Calculated properties

SiSe2 [I-42d], at the lattice parameters of GeSe2 | PET-OMat-S (machine-learned potential) | elastic constant C44: 16.78 GPa | Poisson's ratio (Hill average): 0.156 | longitudinal speed of sound in a polycrystal: 2.902 km/s | transverse speed of sound in a polycrystal: 1.853 km/s | elastic Debye temperature: 195.2 K
Cu2AlGaO4 [P-3m1] | MACE-MPA-0 (machine-learned potential) | bulk modulus: 151 GPa
Ba2TiSnO6 [P4/mmm] | LAK | mean electron effective mass: 0.40 m_e
CaCNi3 [Pm-3m] | DFT-LDA | net magnetic moment: 0.0 μB/atom
L10 NiCu [P4/mmm], -2.4% biaxial strain in the (001) plane, other dimensions held | DFT-LDA | lowest optical phonon at the zone centre (negative if imaginary): 211.0 cm⁻¹
Hf3Ru2 [P63/m] | PET-MAD-S 1.6 (machine-learned potential) | formation energy: -0.3 eV/atom
W2SeTe3 [Imm2], ordered Imm2 structure with 29% unlike-atom pairs | r²SCAN+rVV10 | computed band gap: 0.8 eV
BaSrHf2O6 [Pmm2] | r2SCAN meta-GGA (remark: doubtful) | hole mass (harmonic mean over directions): 1.319 m_e
Se [P3121] | DFT (PBEsol) | mean electron effective mass: 0.09 m_e
Fe2Ni5 [C2/m], under biaxial strain of +1.5% in the (001) plane | SevenNet-l3i5 (machine-learned potential) | volume: 11 Å³/atom
HfZrNbN3 [P-3m1] | revPBE | density of states within about 0.4 eV of the Fermi level: 0.397 states/eV per atom
MgAgAs-type HfNiSn | DFT (PBEsol) | volume: 18 Å³/atom; vs expt.: volume 18.77 Å³/atom (diffraction)
C15 MgZn2, under biaxial strain of -3% in the (001) plane | r2SCAN meta-GGA | computed band gap: 0.0 eV; vs expt.: unstrained MgZn2 (P63/mmc): band gap 0 eV (metallic, no gap)
ZnGeO2 [P4/nmm], at the lattice parameters of SnGeO2 | DFT-LDA | mean electron effective mass: 0.49 m_e
Li4AsH [I41/a] | r²SCAN+D4 | volume: 15 Å³/atom
LiYMn2F8 [I422] | PBE+U | lattice constant a: 5.281 Å | lattice constant c: 10.59 Å